{"compound": "hexagonal AlHfN₂F", "space_group": "P6̄m2", "system": "(112̄0) face, 11.6 Å film", "method": "PBE0@PBE", "calculated smallest direct gap [eV]": 2.447}
{"compound": "CaMg2Bi2", "system": "(11-20) film, about 10 Å thick, with As for the outermost Bi", "method": "HSE06", "calculated smallest direct gap [eV]": 1.132}
{"compound": "LaLuO3", "space_group": "Pnma", "system": "(001) surface, 5.8 Å film", "method": "PBE", "calculated smallest direct gap [eV]": 3.162, "lab value": "LaLuO3 (Pnma): optical gap 5.6 eV (at an unstated temperature, on a single crystal)"}
{"compound": "Bi2O2Se", "space_group": "I4/mmm", "method": "revPBE", "calculated smallest direct gap [eV]": 1.555}
{"compound": "2H-copper gallium oxide", "system": "(112̄0) face, 6.0 Å film", "method": "PBE", "calculated smallest direct gap [eV]": 0.721, "lab value": "bulk CuGaO2 (Pna21): band gap 1.47 eV (powder, diffuse reflectance absorption edge)"}
{"compound": "WMoSe4", "space_group": "C2/m", "method": "PBE+D3(BJ)", "calculated smallest direct gap [eV]": 1.198, "lab value": "WMoSe4 (alloy, P63/mmc): smallest direct gap 1.56 eV (optical absorption at room temperature)"}
{"compound": "rhombohedral Zn₂SSe", "space_group": "R3m", "system": "(112̄0) face, 5.8 Å film", "method": "HSE06@PBE", "calculated smallest direct gap [eV]": 3.265}
{"compound": "hexagonal RbSrCO₃F", "space_group": "P6̄m2", "system": "(112̄0) face, 5.3 Å film", "method": "HSE06", "calculated smallest direct gap [eV]": 4.961}
{"compound": "trigonal GeSi₅", "space_group": "P3m1", "system": "(112̄0) face, 7.7 Å film, hydrogen-capped", "method": "LDA", "calculated smallest direct gap [eV]": 1.174}
{"compound": "hexagonal ZrSiC₂", "space_group": "P6₃mc", "system": "(112̄0) face, 6.7 Å film", "method": "HSE06@PBE", "calculated smallest direct gap [eV]": 1.692}
{"compound": "rhombohedral scandium aluminate", "space_group": "R3̄", "system": "(112̄0) face, 7.5 Å film", "method": "r2SCAN", "calculated smallest direct gap [eV]": 3.908}
{"compound": "rhombohedral Li₂HCl", "space_group": "R3̄m", "system": "(101̄0) face, 5.8 Å film", "method": "HSE06@PBE", "calculated smallest direct gap [eV]": 4.943}
{"compound": "rhombohedral PbCdTe₂", "space_group": "R3̄m", "system": "(101̄0) face, 7.8 Å film", "method": "r2SCAN", "calculated smallest direct gap [eV]": 1.105}
{"compound": "monoclinic aluminum tantalate", "space_group": "C2/m", "system": "(100) face, 17.4 Å film", "method": "HSE06@PBE", "calculated smallest direct gap [eV]": 5.848}
{"compound": "rhombohedral Al₅PAs₃Sb", "space_group": "R3m", "system": "(112̄0) face, 8.1 Å film", "method": "PBEsol", "calculated smallest direct gap [eV]": 1.135}
{"compound": "monoclinic hafnium titanate", "space_group": "P2/c", "system": "(001) face, 7.6 Å film", "method": "HSE06", "calculated smallest direct gap [eV]": 3.800}
{"compound": "trigonal InGaAlP₃", "space_group": "P3m1", "system": "(112̄0) face, 7.9 Å film", "method": "MS2", "calculated smallest direct gap [eV]": 1.790}
{"compound": "rhombohedral MgCdTe₂", "space_group": "R3m", "method": "PBEsol+D3(BJ)", "calculated smallest direct gap [eV]": 1.203}
{"compound": "tetragonal silica", "space_group": "I4̄", "system": "(110) face, 18.8 Å film", "method": "HSE06@PBE", "calculated smallest direct gap [eV]": 5.706, "lab value": "bulk SiO2 (P42/mnm): optical gap 8.75 eV (single crystal, 290 K, optical absorption threshold)"}
{"compound": "fluorite cadmium fluoride", "system": "(111) face, 9.5 Å film", "method": "PBEsol+D3(BJ)", "calculated smallest direct gap [eV]": 3.229, "lab value": "bulk CdF2 (Fm-3m): smallest direct gap 8.4 eV"}
{"compound": "tetragonal NaLuO₂", "space_group": "I4₁/amd", "system": "(001) face, 5.0 Å film", "method": "PBE", "calculated smallest direct gap [eV]": 2.860}
{"compound": "2H-silicon", "system": "(101̄0) face, 13.3 Å film, hydrogen-capped", "method": "HSEsol", "calculated smallest direct gap [eV]": 1.294, "lab value": "bulk Si (Fd-3m): smallest direct gap 3.4 eV (298 K, at Γ)"}
{"compound": "lithium iodide", "system": "(110)-oriented slab, about 11 Å thick, with H for the outermost I", "method": "PBE", "calculated smallest direct gap [eV]": 2.711}
{"compound": "tetragonal SiGeC₂", "space_group": "P4̄m2", "system": "(100) face, 7.9 Å film, hydrogen-capped", "method": "HSE06@PBE", "calculated smallest direct gap [eV]": 3.173}
{"compound": "cuprite cuprous oxide", "system": "(111) face, 7.5 Å film", "method": "vdW-DF-C09", "calculated smallest direct gap [eV]": 0.583, "lab value": "bulk Cu2O (cuprite, Pn-3m): band gap 2.2 eV"}
{"compound": "red mercuric iodide", "system": "2D slab, 5 layers", "method": "HSE06@PBE", "calculated smallest direct gap [eV]": 2.176, "lab value": "bulk HgI2 (P42/nmc): band gap 2.15 eV (298 K, direct)"}
{"compound": "trigonal InGaAlSb₃", "space_group": "P3m1", "system": "(112̄0) face, 9.0 Å film", "method": "PBE", "calculated smallest direct gap [eV]": 0.916}
{"compound": "tetragonal Bi₂OS₂", "space_group": "P4/nmm", "system": "2D slab, 2 layers", "method": "r²SCAN+rVV10", "calculated smallest direct gap [eV]": 0.913, "lab value": "Bi2OS2 (P4/nmm): optical gap 0.99 eV (from a Tauc plot that assumes a direct transition, at an unstated temperature, by diffuse reflectance, on a powder)"}
{"compound": "GaTaC2", "space_group": "R3m", "system": "(11-20) surface, 8.6 Å film", "method": "PBE", "calculated smallest direct gap [eV]": 0.720}
{"compound": "monoclinic Al₆P₃Sb₂As", "space_group": "C2", "method": "HSE06@PBE", "calculated smallest direct gap [eV]": 1.496}
{"compound": "Se2SiO6", "space_group": "P21/c", "method": "HSE06", "calculated smallest direct gap [eV]": 5.941}
{"compound": "tetragonal Hg₅S₄Se", "space_group": "I4̄m2", "system": "(100) face, 6.3 Å film", "method": "PBEsol", "calculated smallest direct gap [eV]": 0.718}